DFT results

Within PBEsol, AlZn4Pt2Si (P-6m2) is found to have a computed E_gap of 0.00 eV.
In the lab, unstrained Al4C3 (R-3m) shows a band gap of 2.3 eV (single crystal, optical absorption). Within HSE06, rhombohedral tetraaluminium tricarbide (R-3m) ((11-20)-plane biaxial strain: +0.75%) is found to have a computed E_gap of 2.10 eV.
In experiments on unstrained Mg3V2O8 (Cmce), the optical gap is 3.85 eV (fundamental absorption boundary, optical absorption). Within HSE06, magnesium orthovanadate (Mg3V2O8) (Cmce) (uniaxial [001] strain of +2.4%) is found to have a computed E_gap of 4.95 eV.
V2MoS6 (R-3) (at the lattice parameters of MoSn2S6) was studied in HISS, where its computed E_gap equals 0.00 eV.
Within r²SCAN+rVV10, GeP (C2/m) is found to have a computed E_gap of 0.00 eV.
Cu4NiPd (P4/mmm) was studied in HSEsol+SOC, where its computed E_gap equals 0.00 eV.
Within GW (G0W0@r²SCAN), Mg2Zn2SeTe3 (R3m) is found to have a computed E_gap of 2.80 eV.
Zr2VC3 (P-3m1) (on the lattice of Ta2VC3) was studied in r²SCAN, where its computed E_gap equals 0.00 eV.
Within MS0, Al4N3As (Pmm2) is found to have a computed E_gap of 0.00 eV.
Ir2NbAlCa (I-4m2) was studied in PBEsol, where its computed E_gap equals 0.00 eV.
SnSi2 (I-4m2) (-1% biaxial strain in the (001) plane) was studied in GW (G0W0@r²SCAN), where its computed E_gap equals 0.79 eV.
In the lab, unstrained AlP (F-43m) shows a band gap of 2.45 eV (300 K, indirect). zinc-blende aluminum monophosphide (F-43m) (+1% equibiaxial strain in (110), other strain components zero) was studied in r²SCANh, where its computed E_gap equals 2.38 eV.
Within LDA, Al2Ti6As (P-62m) is found to have a computed E_gap of 0.00 eV.
Within r²SCAN, Pd2Fe2Cr (I4/mmm) (remark: doubtful) is found to have a computed E_gap of 0.00 eV.
Within HSE06, AuPtRhZr (Pmmm) is found to have a computed E_gap of 0.00 eV.
Within ωB97X, caesium lead bromide (CsPbBr3) (R-3c) ((0001)-plane biaxial strain: +1.5%) is found to have a computed E_gap of 6.64 eV.